Computed values

r2SCAN+rVV10 gives Sr2MgBi2 in Cmc21 a volume per atom of 35.2 A^3/atom.
DFT-r2SCAN gives RbCdICl2 in P4/mbm a volume per atom of 31.7 A^3/atom.
r2SCAN+U gives triclinic Cr1 Mg2 Mn1 O6 in P1, no. 1 a volume per atom of 9.7 A^3/atom.
DFT-HSE06 gives CdI2-type silicon disulfide a theoretical minimum direct band gap of 2.82 eV.
a fit to the RPA's screening (on r2SCAN's bands) predicts that hexagonal gallium(II) sulfide has a range-separation parameter of 1.24 Å⁻¹.
DFT-HSE06 gives Rb2SF6 in C2/m a theoretical minimum direct band gap of 6.30 eV.
DFT-HSE06 predicts that cubic F6 In1 Tb1 in Fm-3m, no. 225 (remark: 4f levels left out) has a theoretical energy band gap of 8.36 eV.
r2SCAN+rVV10 predicts that Co(OH)2 in Cmc21 has a volume per atom of 7.7 A^3/atom.
DFT-r2SCAN gives hexagonal Bi1 Ca1 Cu1 in P6_3mc, no. 186 a formation energy from the elements of -0.57 eV/atom.
r2SCANh predicts that ZnHfTeO6 in R3 has a volume per atom of 12.1 A^3/atom.
r2SCAN+U predicts that monoclinic Co1 F6 Mn2 in P2/m, no. 10 has a theoretical minimum direct band gap of 3.18 eV.
r2SCAN+rVV10 predicts that rhombohedral calcium hexafluoroplumbate in R-3, no. 148 has a net magnetization of 0.00 Bohr magnetons per atom.
DFT-r2SCAN predicts that rhombohedral I1 K1 O6 Ra2 in R-3, no. 148 has a calculated density of 7.06 g/cm³, a decomposition energy (negative if stable) of -61 meV atom⁻¹ and a cohesive energy Ec of 4.10 eV/atom.
r2SCAN+U predicts that orthorhombic vanadium(III) oxyfluoride in Pca2_1, no. 29 has a net magnetization of 0.67 Bohr magnetons per atom.
DFT-r2SCAN predicts that cubic Cu1 Mn1 Pd2 in Fm-3m, no. 225 has a formation energy from the elements of -0.35 eV/atom.
DFT-PBE gives Na2CO2I2 in C2/m a theoretical minimum direct band gap of 3.69 eV.
DFT-r2SCAN predicts that orthorhombic Al1 Ni1 Sc3 Si4 in Cmmm, no. 65 has a calculated density of 3.65 g/cm³, a decomposition energy (negative if stable) of 58 meV atom⁻¹, a cohesive energy Ec of 5.03 eV/atom and a Fermi-level density of states of 0.50 per eV per atom.
r2SCAN+rVV10 predicts that orthorhombic Cd2 Cs1 Li1 Te3 in P222_1, no. 17 has a formation energy from the elements of -0.86 eV/atom.
DFT-PBE gives HfBe5 in P6/mmm a volume per atom of 10.2 A^3/atom.
DD-r2SCANH gives orthorhombic lithium disilicate in Ccc2, no. 37 an energy by which the lowest direct gap exceeds the band gap with the DD-r2SCANH functional of 0.12 eV.
DFT-r2SCAN predicts that monoclinic Co2 Gd4 Mg3 in P2/m, no. 10 has a calculated density of 6.11 g/cm³, a decomposition energy (negative if stable) of 12 meV atom⁻¹, a cohesive energy Ec of 3.49 eV/atom and a Fermi-level density of states of 0.72 per eV per atom.
DFT-r2SCAN gives hexagonal B1 Be1 Sc1 in P6_3/mmc, no. 194 a calculated density of 3.09 g/cm³, a decomposition energy (negative if stable) of 136 meV atom⁻¹, a cohesive energy Ec of 5.07 eV/atom and a Fermi-level density of states of 0.39 per eV per atom.
DFT-r2SCAN predicts that trigonal As2 Cu1 La1 Li2 in P3m1, no. 156 has a net magnetization of 0.00 Bohr magnetons per atom.
DFT-PBEsol gives cubic Au3 Nb1 Te4 in P-43m, no. 215 a band gap temperature coefficient near 300 K at fixed lattice of -0.312 meV/K, an optical dielectric constant ε∞ (PBEsol) of 11.3, a total (electronic + ionic) dielectric constant calculated with PBEsol of 12.3 and a mean polar-mode phonon energy ħω from DFT-PBEsol of 10 meV.
DFT-r2SCAN predicts that tetragonal lithium manganese oxide in I4_1/amd, no. 141 has a volume per atom of 10.0 A^3/atom. Experiment gives LiMn2O4 (Fd-3m) a volume of 10.01 Å³/atom (295 K, diffraction).
r2SCAN+U predicts that monoclinic Cd2 Co1 Fe1 O6 in P2_1/c, no. 14 has a calculated density of 6.88 g/cm³ and a decomposition energy (negative if stable) of 127 meV atom⁻¹.
DFT-r2SCAN gives rhombohedral Os3 Rh1 Si4 in R3, no. 146 a formation energy from the elements of -0.42 eV/atom.
r2SCAN+U predicts that triclinic Cr1 O8 P2 Th1 in P-1, no. 2 has a formation energy from the elements of -2.89 eV/atom.
r2SCAN+rVV10 gives rhombohedral Cs1 Se2 Zr1 in R-3m, no. 166 a calculated density of 5.68 g/cm³, a decomposition energy (negative if stable) of 65 meV atom⁻¹, a cohesive energy Ec of 4.60 eV/atom and a Fermi-level density of states of 0.47 per eV per atom.
r2SCAN+rVV10 gives rhombohedral BiCmBr6 in R3, no. 146 a volume per atom of 35.5 A^3/atom.
HSE06 with spin-orbit coupling gives orthorhombic Cs2 Na1 S4 Ta1 in Fddd, no. 70 a theoretical energy band gap of 3.81 eV.
DFT-HSE06 predicts that hexagonal Li1 P1 Sr1 in P-6m2, no. 187 has a formation energy from the elements of -1.01 eV/atom.